[DFT-PBE] Li2NbO6Ta (R-3): harmonic mean of the directional hole effective masses = 1.876 m_e
[r2SCAN+D3(BJ)] InB5N6 (P-62m), at 4 GPa: calculated lowest direct bandgap = 2.467 eV
[DFT-PBEsol] hcp Ru (P63/mmc), +0.75% biaxial strain in the (10-10) plane: volume per atom = 13.5 Å³ per atom; vs expt.: unstrained Ru (P63/mmc): volume 13.55 Å³/atom (diffraction)
[DFT-PBEsol] Cd3Mn3O8 (C2/m): largest local spin magnetic moment μ_spin = 3.596 μ_B
[DFT-PBEsol] titanium dioxide (TiO2) (Pnma), biaxial ε∥ = -1.5%, (001) plane: lowest optical phonon frequency at Γ (imaginary shown as negative) = 30.16 cm^-1, mean clamped-ion dielectric constant = 4.356, zero-frequency electronic refractive index (directional average) = 2.087; vs expt.: unstrained TiO2 (phase not stated): refractive index 2.71 (polymorph); unstrained TiO2 (rutile, P42/mnm): electronic permittivity 7 (single crystal, direction not clearly stated)
[DFT-r2SCAN] HfZrS4, sheet, +3.6% uniaxial strain along a shortest lattice vector, other dimensions held: E_vac − E_CBM = 5.15 eV
[DFT-r2SCAN] monoclinic hafnium oxide (P2_1/c): volume per atom = 11.5 Å³ per atom; vs expt.: volume 11.53 Å³/atom (diffraction)
[DFT-PBEsol] cobalt(II,III) oxide (Co3O4) (Fd-3m), +2.4% biaxial strain in (111), no Poisson relaxation (remark: doubtful): total energy per atom referenced to zero strain = 15.76 meV atom⁻¹
[AM05] Li2Pt7Pd7 (Cm) (remark: doubtful: it includes the strain energy of another functional's geometry): enthalpy of formation = -0.18 eV/atom
[DFT-PBEsol] Mo5W2 (C2/m), under uniaxial strain of -1.5% in the [001] direction: volume per atom = 15.4 Å³ per atom
[DFT-PBEsol] lead (Pb) (I4_1/amd): calculated bandgap = 0.00 eV; vs expt.: Pb (Fm-3m): band gap 0 eV (a metal, no gap)
[DFT-PBE] O8Si3Sn (Cmmm), Cmm2 site ordering: lattice parameter a = 6.290 Å, length of lattice vector b = 6.094 Å, c-axis length = 5.704 Å, crystallographic density Dx = 5.028 g cm⁻³, mean nearest-neighbour distance = 1.821 Å
[MACE-MPA-0 (machine-learned potential)] PdSnTh (F-43m): lowest optical phonon frequency at Γ (imaginary shown as negative) = 118.2 cm^-1
[DFT-PBEsol] Ge2HfO8Zr (Amm2): volume per atom = 10.5 Å³ per atom
[DFT-r2SCAN] Se4TiZr (P-4m2): volume per atom = 22.8 Å³ per atom; vs expt.: Se4TiZr (P2/m): volume 23.13 Å³/atom (diffraction)
[LAK] As3In4P (R3m), +4.5% biaxial strain in (0001), no Poisson relaxation: total energy per atom referenced to zero strain = 42.93 meV atom⁻¹, half-trace of the in-plane stress tensor (compression negative) = 4.944 GPa